crystal  symmetry  case  theory  remark  result  observed
ordered Si0.5Ge0.375Sn0.125  Pm  -  DFT-r2SCAN  -  lowest optical phonon at the zone centre (negative if imaginary) 55.32 cm⁻¹  -
wolframite-type GaNbO4  -  -  DFT-r2SCAN  -  mean distance from the Ga site to its 6 nearest neighbours 1.989 Å  -
WRu2Ge  P4/mmm  -  DFT-PBEsol  -  energy of formation -0.13 eV per atom  -
AlGa3CO4  Cc  -  DFT-r2SCAN  -  mean electron mass 0.32 electron masses  -
Zr3TaN  Pm-3m  -  SevenNet-0 (machine-learned potential)  -  shear modulus (Hill average) 50.89 GPa; Young's modulus (Hill average) 136.9 GPa; elastic constant C11 238.7 GPa; elastic constant C12 101.1 GPa; elastic constant C44 41.53 GPa; Poisson's ratio (Hill average) 0.345  -
Sc5Co4Pt  P4/mmm  -  PBEsol+SOC  -  density of states within about 0.2 eV of the Fermi level 0.487 states/eV per atom; largest spin moment on one atom 0.675 μB; largest orbital moment on one atom, in size 0.035 μB  -
MgSi4  I4/m  -  DFT-HSE06  doubtful: it includes the strain energy of another functional's geometry  energy of formation 0.37 eV per atom  -
CsLiS  P-6m2  -  PBEsol+D3(BJ)  -  shear modulus (Hill average) 18.63 GPa; Young's modulus (Hill average) 46.41 GPa; elastic constant C11 56.31 GPa; elastic constant C12 20.79 GPa; elastic constant C13 14.78 GPa  -
ScBiS2  C2/c  -  DFT-PBEsol  without LO-TO splitting  top optical phonon 359 cm⁻¹  -
MnIrRhSn  Pmmm  -  DFT (LDA)  not the ground state  net moment 1.03 μB per atom  -
BaSrNi2O6  Fm-3m  -  LAK  -  largest spin moment on one atom 0.950 μB  -
In2GaPSb2  P3m1  -  PBEsol+D3(BJ)  -  energy of formation -0.04 eV per atom  -
CdHg2Zn3Te6  P3m1  -  PET-MAD-S 1.6+D3(BJ) (machine-learned potential)  -  shear modulus (Hill average) 17.86 GPa; Young's modulus (Hill average) 47.26 GPa; elastic constant C11 70.41 GPa; elastic constant C12 30.95 GPa; elastic constant C13 28.41 GPa; elastic constant C33 85.22 GPa  -
B2NP  P3m1  -  DFT (LDA)  -  bulk modulus 229 GPa  -
Cs2PbMnBr6  P-3m1  -  r2SCAN+rVV10  -  calculated band gap 2.95 eV  -
MgYScPt2  I-4m2  +1.5% biaxial strain in the (001) plane, other dimensions held  revTPSS  -  density of states within about 0.2 eV of the Fermi level 0.730 states/eV per atom  -
NiCu2In4  R-3m  on the lattice of NiAu2In4  DFT-r2SCAN  -  lowest optical phonon at the zone centre (negative if imaginary) 57.89 cm⁻¹  -
TiPd2  I4/mmm  +1% uniaxial strain along [100]  DFT-r2SCAN  without LO-TO splitting  top optical phonon 211 cm⁻¹  -
BaSr2Bi2  P-3m1  -  PBEsol+D3  doubtful: it relaxed to a cell whose proportions differ from the given one's by over 8%  lowest optical phonon at the zone centre (negative if imaginary) 55.28 cm⁻¹  -
La4Ga2O  I4/mmm  -  HSE03  -  calculated band gap 0.00 eV  -
ScHfP2  I41/amd  -  r2SCAN+SOC  -  volume 18.2 Å³ per atom  -
SrInN  P4/nmm  -  DFT-HSE06  -  bulk modulus 64 GPa  -
ordered Hf0.5Ti0.5Te2  Imm2  -  DFT-r2SCAN  -  density 6.670 g/cm³; lattice constant a 5.635 Å; lattice constant b 5.636 Å; lattice constant c 11.55 Å  -
Hf2ZrSeS5  Cm  -  vdW-DF2  -  hole mass (harmonic mean over directions) 0.921 m_e  -
NbNi2Sn  Fm-3m  -  DFT-HSE06  -  volume 14.4 Å³ per atom  volume 14.74 Å³/atom (diffraction)
VGeSb  I4mm  -  DFT-HSE06  without LO-TO splitting  top optical phonon 253 cm⁻¹  -
ScInSb2Se2Te4  Pm  -  SCAN  doubtful: it includes the strain energy of another functional's geometry  energy of formation -0.56 eV per atom  -
Na3BrF2  P-3m1  -  HSE06+BSE  -  refractive index at 589 nm with excitons 1.684  -
YGaAlAs3  C2221  -  DFT-HSE06  -  mean electron mass 0.38 electron masses  -
ordered CdS0.4Se0.6  Imm2  -  DFT-PBEsol  -  volume 26.7 Å³ per atom  -
Cd3HgBi4As4  P3m1  -  r2SCAN+SOC  -  volume 26.8 Å³ per atom  -
Ta2Fe2Ir3Rh  Fmmm  -  MACE-MPA-0 (machine-learned potential)  without LO-TO splitting  top optical phonon 220 cm⁻¹  -